Calculated properties

With DFT-HSE06, we obtain for ScAlN$_{2}$ [No. 166] ((0001) plane strained biaxially by +3%) a calculated minimum direct band gap of 2.931 eV.
Calculations on CsLi$_{2}$VO$_{4}$ [No. 121] with LDA+U yield a calculated minimum direct band gap of 3.852 eV.
With B3PW91, we obtain for BaHfIrAl [No. 216] a calculated minimum direct band gap of 1.518 eV and a median of the optical transition energies of 2.637 eV.
With TASK, we obtain for Sb$_{4}$Te$_{4}$SeS [No. 10] a calculated minimum direct band gap of 0.589 eV.
With DFT-HSE06, we obtain for NaGaSe$_{2}$ [No. 122] a calculated minimum direct band gap of 2.822 eV and a reciprocal of the direction-averaged inverse hole effective mass of 0.530 m_e.
With DSH, we obtain for BeZn$_{2}$Se$_{3}$ [No. 44] (in the BeZn$_{2}$S$_{3}$ lattice) a calculated minimum direct band gap of 3.852 eV.
Calculations on GeSi7 [Cm] with DFT-HSE06 yield a calculated minimum direct band gap of 1.430 eV.
With rMGGAC, we obtain for Mg$_{3}$ZnO$_{4}$ [No. 215] a calculated minimum direct band gap of 3.493 eV.
With B3LYP, we obtain for In6WO12 [R-3] (-1.5% biaxial strain in the (0001) plane) a calculated minimum direct band gap of 4.117 eV.
With M05-2X, we obtain for SrCuBiS$_{3}$ [No. 63] a calculated minimum direct band gap of 4.773 eV.
Calculations on InB$_{3}$P$_{4}$ [No. 8] with HISS (remark: doubtful) yield a calculated minimum direct band gap of 1.219 eV.
Calculations on Cd$_{3}$BeS$_{2}$Te$_{2}$ [No. 160] with DFT-HSE06 yield a calculated minimum direct band gap of 0.888 eV.
With DFT-r2SCAN, we obtain for YAlO$_{2}$S [No. 99] a calculated minimum direct band gap of 4.027 eV.
Calculations on NaAgF2 [P63/mmc] with DFT-HSE06 yield a calculated minimum direct band gap of 3.796 eV.
With GW (G₀W₀@r2SCAN), we obtain for Cd6MgS7 [R3m] a calculated minimum direct band gap of 2.354 eV.
Calculations on vacancy-ordered double perovskite Rb$_{2}$SnCl$_{6}$ [No. 225] with r2SCAN+SOC yield a calculated minimum direct band gap of 3.030 eV. In experiments on Rb2SnCl6 (Fm-3m), the optical gap is 4.42 eV (powder, diffuse reflectance).